Sr2Ca2Zn2BiAs3 (Cm) by DFT (PBEsol) (remark: doubtful: the gap is so narrow that the bands may be inverted) -> direction-averaged hole mass mh (harmonic mean) 0.127 m_e
Bi4O4TeS (Cmmm) by LAK -> formation energy from the elements -1.01 eV/atom
ordered CsAcSe0.5S1.5 (Pm) by DD-RSH-CAM -> theoretical minimum direct energy gap 4.262 eV
In2SnF4 (I4/mmm) by rVV10 -> K0 29 GPa
AgGaTe2 (I-42d), +1.2% shear strain between [100] and [001] by PET-OMAD-S+D3(BJ) (machine-learned potential) -> elastic strain energy 0.331 meV atom⁻¹, tangential stress 0.296 GPa
P (R-3m), at 6 GPa by PET-OMat-S+D3(BJ) (machine-learned potential) (remark: without LO-TO splitting) -> top zone-centre optical mode 558 cm^-1; vs measured: P (orthorhombic A17 black phosphorus, Cmce) at ambient pressure: highest zone-centre phonon = 467 cm⁻¹ (Raman)
Cs3TeO4F (P-43m) by rMS-RPBEl -> cell volume per atom 29.6 Å³/atom
ordered CdS0.2Te0.8 (I-4), shear strain of +2.25% between the [001] and [110] directions by Stillinger-Weber (force field) -> elastic strain energy 1.342 meV atom⁻¹, tangential stress 0.590 GPa
Pt4Pd (R-3m) by WC -> average DOS within approximately ±0.2 eV of the Fermi level 1.846 states/eV per atom
Cu5AgSi (P4/mmm), on the lattice of Pd5AgSi by HISS -> theoretical energy band gap 0.00 eV
HfWO4 (I41md) by AM05 -> theoretical energy band gap 0.00 eV
zinc telluride (ZnTe) by TM -> theoretical energy band gap 1.61 eV; vs measured: band gap = 2.3 eV (zincblende)
ordered Mg0.5Zn0.5S0.625Se0.375 (R3m) by DFT (PBEsol) -> lowest optical phonon frequency at Γ (imaginary shown as negative) 24.79 cm^-1, mean electronic dielectric constant ε∞ 5.399, Tr(κL)/3 at 300 K 8.634 W/m·K, κL (⊥ c, 300 K) 10.54 W/m·K, lattice contribution to the c-axis thermal conductivity at 300 K 4.822 W/m·K, κl,avg (300 K, no isotope scattering) 9.036 W/m·K
SrWO4 (P2/c) by HSE06 hybrid DFT -> theoretical energy band gap 4.71 eV
MgHfGeO5 (Cmc21) by TM -> cell volume per atom 12.0 Å³/atom
SnGe4Si7 (P3m1) by DFT (PBEsol) -> polycrystalline shear modulus in the Voigt-Reuss-Hill approximation 45.60 GPa, Young's modulus (Voigt–Reuss–Hill average) 114.5 GPa, c11 141.1 GPa, c12 52.95 GPa, c13 38.08 GPa, c33 163.8 GPa
LaIrPt (Imma), keeping the LaIrNi lattice by r2SCAN meta-GGA -> dimensionless electron–phonon coupling λel-ph 0.448, conduction-electron mean free path at 300 K 4.297 nm
zinc selenate (ZnSeO4) (I41/a), keeping the ZnMoO4 lattice by DD-RSH-CAM -> theoretical minimum direct energy gap 5.407 eV
NbMo (Amm2) by HSE06 hybrid DFT -> average DOS within approximately ±0.2 eV of the Fermi level 0.543 states/eV per atom
SnSb2Te4 (R-3m), uniaxially strained by -1.5% along [1-100] by rVV10 -> elastic strain energy 1.176 meV atom⁻¹, stress along the uniaxial loading direction (positive for tension) -0.730 GPa
HfZrSn (I4mm) by r2SCAN meta-GGA -> formation energy from the elements -0.40 eV/atom
Cu5Ge (R32), biaxially strained by +2.4% in the (0001) plane by DFT (PBEsol) (remark: without LO-TO splitting) -> top zone-centre optical mode 249 cm^-1
CaPtAl2 (R3m) by PET-OMat-S (machine-learned potential) -> c44 27.58 GPa, Poisson's ratio (Voigt–Reuss–Hill average) 0.269, polycrystalline longitudinal sound velocity 4.517 km/s, S-wave velocity of the polycrystalline material 2.539 km/s, ΘD (elastic) 301.6 K
AgAsO3 (C2/m) by DFT-LDA -> cell volume per atom 11.8 Å³/atom; vs measured: AgAsO3 (Pca21): volume = 13.57 Å³/atom (diffraction)
BaB2GeO6 (R-3), uniaxially strained by +1.5% along [0001] by r2SCAN meta-GGA (remark: without LO-TO splitting) -> top zone-centre optical mode 1239 cm^-1
ordered ZrVAl0.75Ga0.25 (Amm2) by r2SCAN meta-GGA -> lowest optical phonon frequency at Γ (imaginary shown as negative) 53.96 cm^-1
Sr2MnO3 (Immm), on the lattice of Sr2CuO3 by HSE06 hybrid DFT -> theoretical energy band gap 0.00 eV
Ra3Sr2CaSe3Te3 (Cm) by r2SCAN meta-GGA (remark: doubtful) -> electron effective mass m* 0.41 m_e
ordered CuZn2Ge0.5Si0.5 (P-6m2) by MACE-MPA-0 (machine-learned potential) -> lowest optical phonon frequency at Γ (imaginary shown as negative) 32.42 cm^-1
ordered Sn0.25Si0.75 (Pmma), uniaxially strained by -1% along [001] by PET-OMat-S (machine-learned potential) -> cell volume per atom 23.7 Å³/atom
Ba2LaNbO6 (C2/m), +2% uniaxial strain along [100], other dimensions held by HSE06 hybrid DFT (remark: without LO-TO splitting) -> top zone-centre optical mode 765 cm^-1
CsNa2Bi (Pmmn), under an applied pressure of 6 GPa by r²SCAN+SOC -> theoretical energy band gap 0.42 eV